DFT results

According to r2SCAN meta-GGA, monoclinic Pb3SSeTe (C2/c, monoclinic) has a volume of 30.3 Å³ per atom.
According to LAK, tetragonal K$_2$WCl$_4$I$_2$ (#139) has a volume of 31.4 Å³ per atom.
At the GGA-PBEsol level, monoclinic Ru$_6$Cu$_2$IrCo$_6$ (#8) (uniaxial strain ∥ [001]: +1.6%) (remark: not the ground state) shows a volume of 12.2 Å³ per atom.
According to PET-OMAD-S+D3(BJ) (machine-learned potential), triclinic C$_{12}$H$_{24}$P$_2$Te$_2$ (#2) (remark: doubtful: the cells may differ in a second way, such as a distortion that only some of them made, so their differences needn't come from the stated change) has a volume of 9.4 Å³ per atom.
At the r2SCAN+D3(BJ)-ATM level, Ba8Cu3Au3Zn2 (P1) shows a volume of 33.2 Å³ per atom.
At the GGA-PBEsol level, rhombohedral KNaBeGeCl$_6$ (#146) shows a volume of 27.1 Å³ per atom.
At the r2SCAN meta-GGA level, FeCo15Ni4 (P4/mmm) (at 2.5 GPa) shows a volume of 10.6 Å³ per atom.
According to DFT-LDA, monoclinic C$_{14}$F$_8$S$_2$ (#14) (remark: doubtful: it relaxed to a cell whose proportions differ from the given one's by over 8%) has a volume of 11.9 Å³ per atom.
According to LDA+U, monoclinic CuAg$_2$O (#12) has a volume of 12.8 Å³ per atom.
At the rev-vdW-DF2 level, monoclinic InBiS (#12) shows a volume of 29.7 Å³ per atom.
According to HSE06 hybrid DFT, orthorhombic ordered MgS$_{0.5}$Te$_{0.5}$ (#26) has a volume of 27.6 Å³ per atom.
At the GGA-PBEsol level, trigonal Cd$_2$NiO$_3$ (#164) shows a volume of 11.5 Å³ per atom.
At the r2SCAN meta-GGA level, monoclinic PdPt$_2$ (#12) shows a volume of 15.2 Å³ per atom.
At the DFT-LDA level, hexagonal boron nitride ((0001) plane strained biaxially by -1.5%) shows a volume of 8.3 Å³ per atom. When unstrained BN (P63/mmc) is measured, the volume is 9.04 Å³/atom (diffraction).
According to DFT-LDA, monoclinic vanadium(III) chloride (VCl$_3$) (#12) has a volume of 20.2 Å³ per atom. In the lab, VCl3 (R-3) shows a volume of 22.62 Å³/atom (diffraction).
At the r2SCAN meta-GGA level, rhombohedral MgGa$_2$HfO$_6$ (#146) shows a volume of 10.5 Å³ per atom.
At the HSE06 hybrid DFT level, chalcopyrite magnesium germanium arsenide ((100) plane strained biaxially by +2.4%) shows a volume of 25.2 Å³ per atom.
At the GFN1-xTB (tight binding) level, Ga4NP2As (P3m1) (P3m1 order with 10% unlike pairs) shows a volume of 20.6 Å³ per atom.
At the WC level, Hf3TiFe4 (P4/mmm) shows a volume of 14.4 Å³ per atom.
At the GGA-PBEsol level, trigonal Mg$_2$Hg$_2$SeTe$_3$ (#156) shows a volume of 32.5 Å³ per atom.
At the rev-vdW-DF2 level, trigonal W$_2$TiS$_2$Se$_4$ (#156) (uniaxial strain ∥ [11-20]: -3.6%) shows a volume of 20.1 Å³ per atom.
According to GGA-PBEsol, monoclinic InScGe$_2$O$_7$ (#5) (ordered C2 structure with 100% unlike-atom pairs) has a volume of 12.7 Å³ per atom.
At the GGA-PBEsol level, LaGaN2 (P3121) (-3.6% uniaxial strain along [0001]) shows a volume of 14.7 Å³ per atom.
According to PET-MAD-S 1.6 (machine-learned potential), monoclinic Au$_8$Bi$_2$Sb (#12) has a volume of 21.3 Å³ per atom.
According to HSE06 hybrid DFT, orthorhombic Cr$_2$WCo$_5$ (#65) (remark: doubtful: the cell isn't fully relaxed) has a volume of 13.0 Å³ per atom.
At the rev-vdW-DF2 level, hexagonal gallium telluride (#194) shows a volume of 30.8 Å³ per atom. In experiments on GaTe (C2/m), the volume is 29.94 Å³/atom (diffraction).
At the EAM (force field) level, NiCuAl4 (P3m1) (remark: doubtful: it relaxed to a cell whose proportions differ from the given one's by over 8%) shows a volume of 15.0 Å³ per atom.
According to HSE06 hybrid DFT, tetragonal Pd$_4$Ag$_2$AlZn (#123) has a volume of 15.2 Å³ per atom.
According to MACE-MPA-0+D3(BJ) (machine-learned potential), zinc metasilicate ilmenite (uniaxial strain ∥ [0001]: +2.4%) has a volume of 9.3 Å³ per atom. Experimentally, unstrained ZnSiO3 (C2/c) has a volume of 11.05 Å³/atom (diffraction).
At the PET-OMAD-S (machine-learned potential) level, rhombohedral AgZn$_4$As$_3$ (#166) shows a volume of 18.6 Å³ per atom.
At the PET-OMat-S (machine-learned potential) level, orthorhombic Zr$_3$Ta$_3$Si$_4$ (#38) shows a volume of 17.2 Å³ per atom.
At the r2SCAN meta-GGA level, Ag2ClI (P3m1) (+1% uniaxial strain along [11-20]) shows a volume of 31.0 Å³ per atom.